First-principles data

| Compound | Symmetry | System | experimental value | Theory | Result |
|---|---|---|---|---|---|
| chalcopyrite CdGeAs2 | I-42d, No. 122 | - | band gap = 0.54 eV (chalcopyrite) | HSE06+D3 | theoretical minimum direct energy gap 0.71 eV |
| monoclinic CuF2 | - | - | volume = 11.45 Å³/atom (diffraction) | GGA-PBEsol | volume per atom 11.5 Å3/atom |
| FeCr2O4 | Fd-3m, No. 227 | - | C44 = 117 GPa (chromite, spinel, single crystal, 298 K) | r²SCAN | C33 257 GPa; C44 81.0 GPa; C66 81.0 GPa |
| Li2In2SiS6 | Cc | - | volume = 21.87 Å³/atom (296 K, diffraction) | r2SCAN+rVV10 | volume per atom 21.8 Å3/atom |
| wolframite InNbO4 | - | - | a = 4.843, b = 5.771, c = 5.149 Å (powder X-ray diffraction at ambient conditions, on the paper's own axes) | DFT-LDA | a-axis lattice constant 4.808 Å; lattice parameter b 5.739 Å; c-axis length 5.102 Å; ∠(a, c) 90.91 deg |
| tetragonal TlSe | - | - | Debye temperature = 180 K (tetragonal) | PBE0 | θ_D 131 K |
| antifluorite Mg2Sn | Fm-3m | - | smallest direct gap = 1.2 eV | r2SCAN0 | theoretical minimum direct energy gap 3.00 eV |
| xenotime-type LuPO4 | - | - | shear modulus = 73.3 GPa (Hill average of elastic constants measured by Brillouin scattering), Young's modulus = 192.1 GPa (Hill average of elastic constants measured by Brillouin scattering), Poisson's ratio = 0.31 (Hill average of elastic constants measured by Brillouin scattering), C11 = 320 GPa (Brillouin scattering), C12 = 36 GPa (Brillouin scattering), C13 = 115 GPa (Brillouin scattering) | r2SCAN+D4 | isotropic modulus of rigidity 76.8 GPa; Young's modulus of a randomly oriented polycrystal 200 GPa; Poisson's ratio of a randomly oriented polycrystal 0.300; C11 314 GPa; C12 33.8 GPa; C13 109 GPa |
| Ag5SbS4 | Cmc21, No. 36 | on the r2SCAN structure | band gap = 1.6 eV (stephanite) | HISS | theoretical minimum direct energy gap 2.03 eV |
| B2 HfCo | - | - | volume = 15.84 Å³/atom (diffraction) | B3LYP | volume per atom 16.7 Å3/atom |
| Ti2InC | P63/mmc, No. 194 | - | bulk modulus = 148 GPa (MAX phase) | HSE | bulk modulus B_0 144 GPa |
| rock-salt HfN | - | - | volume = 11.53 Å³/atom (diffraction) | SCAN | volume per atom 11.4 Å3/atom |
| Rb3Ta2AsS11 | Cc, No. 9 | - | optical gap = 2.21 eV (powder, electronic absorption spectroscopy) | revPBE+D3 | theoretical band gap E_g 1.82 eV |
| chalcopyrite AgInS2 | I-42d | - | band gap = 1.9 eV (chalcopyrite) | HSE | theoretical band gap E_g 1.52 eV |
| Cu2CdSiS4 | Pmn21, No. 31 | - | - | rev-vdW-DF2 | formation energy from the elements -0.56 eV/atom |
| hexagonal GeO2 | - | - | a = 4.984, c = 5.648 Å (α-quartz type) | DFT-LDA | a-axis lattice constant 4.889 Å; c-axis length 5.616 Å |